Calculated properties

Within PBEsol, Si3C [P3m1] (+2.4% biaxial strain in the (0001) plane) is found to have a volume of 15 Å3/atom.
Within PET-MAD-S 1.6 (machine-learned potential), the cadmium zinc oxide CdZnO2 [P3m1] ((0001) biaxial strain, ε = +1.5%) is found to have a volume of 14 Å3/atom.
TiReSi [P-62m] (+1% uniaxial strain along [0001]) was studied in SevenNet-l3i5 (machine-learned potential), where its volume equals 15 Å3/atom.
In experiments on SiO2 (P41212), the volume is 14.27 Å³/atom (diffraction). Within PBE, α-cristobalite SiO2 [P41212] is found to have a volume of 15 Å3/atom.
In2TeSe [P3m1] was studied in r2SCAN+D3(BJ), where its volume equals 33 Å3/atom.
When Sn (I41/amd) is measured, the volume is 27.06 Å³/atom (298 K, diffraction). Within PBE, elemental tin [Ia-3] is found to have a volume of 33 Å3/atom.
the hafnium titanium nitride HfTiN [Pmn2_1] was studied in PBEsol, where its volume equals 14 Å3/atom.
GaAl6As6Sb [R3m] (-0.5% biaxial strain in the (0001) plane) was studied in PBE, where its volume equals 24 Å3/atom.
Within SevenNet-0 (machine-learned potential), Ti4Al2CN [P-3m1] (-1.5% biaxial strain in the (0001) plane) is found to have a volume of 13 Å3/atom.
Within MACE-MPA-0 (machine-learned potential), Au2HgSn [P-6m2] (at 2 GPa) is found to have a volume of 23 Å3/atom.
Ca2BiNbO6 [P4/mmm] was studied in PBE, where its volume equals 15 Å3/atom.
Within PET-MAD-S 1.6 (machine-learned potential), the cobalt hafnium silicide Co2HfSi2 [I4/mmm] (external pressure of 4 GPa) is found to have a volume of 13 Å3/atom.